{"formula": "BaCuSn", "sg": "P4/nmm, no. 129", "case": "in the unit cell of CaCuSn", "xc": "r2SCAN+SOC", "remark": "doubtful", "DOS near EF (about ±0.2 eV) [states/eV per atom]": 0.469}
{"formula": "MgHg2Zn3Se6", "sg": "P3m1, no. 156", "xc": "DFT (r2SCAN)", "cell volume per atom [Å^3/atom]": 25.5}
{"formula": "TaCu3", "sg": "Pm-3m, no. 221", "xc": "WC", "calculated bandgap [eV]": 0.00}
{"formula": "L12 CrPt3", "case": "(001)-plane biaxial strain: +0.75%", "xc": "r2SCAN+SOC", "calculated bandgap [eV]": 0.00}
{"formula": "Li2InGaSeTe3", "sg": "P1, no. 1", "case": "at 6 GPa", "xc": "M08-SO", "calculated lowest direct bandgap [eV]": 2.996}
{"formula": "CaPbSO6", "sg": "P312, no. 149", "xc": "DFT-LDA", "θD^el [K]": 431.8}
{"formula": "HgSe", "sg": "Pnma", "case": "-1.5% biaxial strain in the (100) plane", "xc": "MS0", "calculated lowest direct bandgap [eV]": 0.280, "lab value": "unstrained HgSe (F-43m): band gap 0.0 eV (zero-gap material)"}
{"formula": "BaFBr", "sg": "P4/nmm, no. 129", "case": "in the unit cell of SrFBr", "xc": "hybrid DFT (HSE06)", "calculated bandgap [eV]": 5.64, "lab value": "unstrained BaFBr (P4/nmm): optical gap 7.6 eV (excitation spectrum threshold)"}
{"formula": "Hf3TiPd2", "sg": "P4mm, no. 99", "case": "(001)-plane biaxial strain: -1.6%", "xc": "HSE12s", "cell volume per atom [Å^3/atom]": 18.4}
{"formula": "SiGe7O16", "sg": "P1", "xc": "DFT (r2SCAN)", "average distance between Ge and its 4 nearest neighbours [Å]": 1.739}
{"formula": "Cu2TeBr6", "sg": "R-3, no. 148", "case": "under uniaxial strain of +1.2% in the [1-100] direction", "xc": "optPBE-vdW", "cell volume per atom [Å^3/atom]": 30.1}
{"formula": "In6N2P2SbAs", "sg": "P1, no. 1", "xc": "DFT (PBEsol)", "remark": "without LO-TO splitting", "maximum zone-center phonon frequency (no LO-TO splitting) [1/cm]": 504}
{"formula": "MoIr2Al", "sg": "P4/mmm", "xc": "DFT (PBEsol)", "calculated bandgap [eV]": 0.00}
{"formula": "In2Ga2As3Sb", "sg": "P3m1, no. 156", "xc": "PET-OMat-S (machine-learned potential)", "bulk modulus [GPa]": 47}
{"formula": "ZnCdSi2P3As", "sg": "P1, no. 1", "xc": "r2SCAN+D4", "remark": "doubtful: it includes the strain energy of another functional's geometry", "energy of mixing ΔE_mix (reference states: Zn2Si2P3As and Cd2Si2P3As, both in space group C2) [meV per atom]": 13.17}
{"formula": "CaPtGa6", "sg": "P4/mmm, no. 123", "xc": "DFT (PBEsol)", "remark": "doubtful", "c [Å]": 8.201}
{"formula": "RbLuO2", "sg": "P63/mmc, no. 194", "xc": "MACE-MPA-0 (machine-learned potential)", "bulk modulus [GPa]": 83}
{"formula": "RhGaS", "sg": "Pmn21, no. 31", "xc": "DFT (PBEsol)", "remark": "doubtful: the gap is so narrow that the bands may be inverted", "CBM effective mass [m0]": 0.69}
{"formula": "InGa6P7", "sg": "I-4m2, no. 119", "xc": "PET-MAD-S 1.6 (machine-learned potential)", "remark": "without LO-TO splitting", "maximum zone-center phonon frequency (no LO-TO splitting) [1/cm]": 388}
{"formula": "ZrCo2Al", "sg": "I4/mmm, no. 139", "xc": "r2SCAN+rVV10", "calculated bandgap [eV]": 0.00}
{"formula": "CdHg3Se4", "sg": "I-42m, no. 121", "xc": "MS2", "calculated bandgap [eV]": 0.00}
{"formula": "Ge3TiO8", "sg": "Pmmm, no. 47", "xc": "AK13", "calculated lowest direct bandgap [eV]": 1.938}
{"formula": "Cu2GeSTe2", "sg": "Imm2, no. 44", "case": "under uniaxial strain of +3% in the [001] direction", "xc": "DFT (r2SCAN)", "remark": "without LO-TO splitting", "maximum zone-center phonon frequency (no LO-TO splitting) [1/cm]": 276}
{"formula": "SrCaSb4", "sg": "P-1, no. 2", "case": "(001)-plane biaxial strain: +1%", "xc": "hybrid DFT (HSE06)", "strain energy [meV per atom]": 1.449, "average in-plane normal stress (+ tensile, − compressive) [GPa]": 0.746}
{"formula": "Na2SiP2", "sg": "Ibam, no. 72", "xc": "DFT (r2SCAN)", "ΔHf [eV per atom]": -0.52}
{"formula": "LiBaTlSb2", "sg": "I-4m2, no. 119", "xc": "DFT (PBEsol)", "frequency of the lowest Γ-point optical mode (negative values denote imaginary frequencies) [1/cm]": 49.83}
{"formula": "ZrNi2B2", "sg": "I4/mmm", "xc": "DFT (PBEsol)", "cell volume per atom [Å^3/atom]": 10.1}
{"formula": "BaAl2B2O7", "sg": "R32", "xc": "DFT (r2SCAN)", "average ε∞": 2.404, "n∞ (orientational average)": 1.551, "ne − no": -0.077, "lab value": "electronic permittivity 2.3 (along c, square of the refractive index at the longest measured wavelength)"}
{"formula": "Ni2SiO4", "sg": "Fd-3m, no. 227", "case": "(111)-plane biaxial strain: -1.5%", "xc": "PBEsol+DMFT", "max. long-lived d moment (PM state) [Bohr magnetons]": 1.874, "maximum instantaneous local moment of a d shell [Bohr magnetons]": 1.907}
{"formula": "Si3Se4", "sg": "C2/m, no. 12", "xc": "HSE12s+SOC", "DOS near EF (about ±0.2 eV) [states/eV per atom]": 0.266}
{"formula": "TiRu2RhAl2", "sg": "Cmmm", "xc": "PET-OMAD-S (machine-learned potential)", "frequency of the lowest Γ-point optical mode (negative values denote imaginary frequencies) [1/cm]": 135.8}
{"formula": "VTa2N3", "sg": "R32", "case": "on the lattice of VW2N3", "xc": "DFT (r2SCAN)", "calculated bandgap [eV]": 0.00}